LiSr4B3N6 [#229] was studied in r²SCAN, where its total magnetic moment per atom equals 0.0 Bohr magnetons per atom.

Within r2SCAN+rVV10, NbBO4 [#141] is found to have a total magnetic moment per atom of 0.0 Bohr magnetons per atom.

Within r²SCAN, CoNi3Si4 [#6] is found to have a total magnetic moment per atom of 0.0 Bohr magnetons per atom.

Ba3CaTa2O9 [P-3m1] was studied in r²SCAN, where its total magnetic moment per atom equals 0.0 Bohr magnetons per atom.

Within r2SCAN+U+rVV10, CuMo2O7 [#13] is found to have a total magnetic moment per atom of 0.0 Bohr magnetons per atom.

Within r²SCAN, Cu2SnSe2S [#36] is found to have a total magnetic moment per atom of 0.0 Bohr magnetons per atom.

WC-type VN [#187] was studied in r²SCAN, where its total magnetic moment per atom equals 0.0 Bohr magnetons per atom.

Within r²SCAN, Ac2IrBr [#166] is found to have a total magnetic moment per atom of 0.0 Bohr magnetons per atom.

Ti2ZnN [#194] was studied in PBEsol, where its total magnetic moment per atom equals 0.0 Bohr magnetons per atom.

Within r²SCAN, Ta2VO6 [P42/mnm] is found to have a total magnetic moment per atom of 0.0 Bohr magnetons per atom.

Within r2SCAN+rVV10, wurtzite BP [P63mc] is found to have a total magnetic moment per atom of 0.0 Bohr magnetons per atom.

In3GaP4 [P-43m] was studied in r2SCAN+rVV10, where its total magnetic moment per atom equals 0.0 Bohr magnetons per atom.

Within r²SCAN, low-temperature monoclinic BaBiO3 [#14] is found to have a total magnetic moment per atom of 0.0 Bohr magnetons per atom.

Within r²SCAN, MnFeCo2 [P4/mmm] is found to have a total magnetic moment per atom of 2.3 Bohr magnetons per atom.

Within r2SCAN+rVV10, half-Heusler TiPtGe is found to have a total magnetic moment per atom of 0.0 Bohr magnetons per atom.

Cs3Au [#63] was studied in optB86b-vdW, where its total magnetic moment per atom equals 0.0 Bohr magnetons per atom.

Within r²SCAN, Mn [I-43m] is found to have a total magnetic moment per atom of 0.4 Bohr magnetons per atom.

Cs5AsS4F2 [Amm2] was studied in r2SCAN+rVV10, where its total magnetic moment per atom equals 0.0 Bohr magnetons per atom.

Within r²SCAN, YPt2Zn4 [#136] is found to have a total magnetic moment per atom of 0.0 Bohr magnetons per atom.

Within r2SCAN+rVV10, BaSn3S4 [Pm] is found to have a total magnetic moment per atom of 0.0 Bohr magnetons per atom.

Gd2Mo2O7 [#88] was studied in r2SCAN+U, where its total magnetic moment per atom equals 1.6 Bohr magnetons per atom. In the lab, Gd2Mo2O7 (cubic pyrochlore, Fd-3m) shows a saturation moment per atom of 1.436 μB (powder, 2.5 K, magnetisation).

MnSb2F12 [#2] was studied in r2SCAN+rVV10 (remark: the magnetic order is undecided), where its total magnetic moment per atom equals 0.3 Bohr magnetons per atom.

Rb5Au2Bi [#140] was studied in r²SCAN, where its total magnetic moment per atom equals 0.0 Bohr magnetons per atom.

Cd2SnSiP4 [#82] was studied in r2SCAN+rVV10, where its total magnetic moment per atom equals 0.0 Bohr magnetons per atom.

MgVO3 [#63] was studied in HSE06 (remark: the magnetic order is undecided), where its total magnetic moment per atom equals 0.0 Bohr magnetons per atom.

Within r²SCAN, MgTaOs2 [#225] is found to have a total magnetic moment per atom of 0.0 Bohr magnetons per atom.

MnGe2Se4 [#62] was studied in r2SCAN+rVV10, where its total magnetic moment per atom equals 0.0 Bohr magnetons per atom.

Within r²SCAN, Ti3FeAs2 [#115] is found to have a total magnetic moment per atom of 0.0 Bohr magnetons per atom.

CoPd [#123] was studied in r²SCAN, where its total magnetic moment per atom equals 1.2 Bohr magnetons per atom. When CoPd (phase not stated) is measured, the saturation moment per atom is 1.16 μB.

Within r²SCAN, Ba3Al2O5F2 [I4/mmm] is found to have a total magnetic moment per atom of 0.0 Bohr magnetons per atom.

Within r²SCAN, YFe5B2 [#71] is found to have a total magnetic moment per atom of 1.3 Bohr magnetons per atom.

Within r²SCAN, PbPr2Ge2S8 [Cc] (remark: 4f moments left out) is found to have a total magnetic moment per atom of 0.0 Bohr magnetons per atom.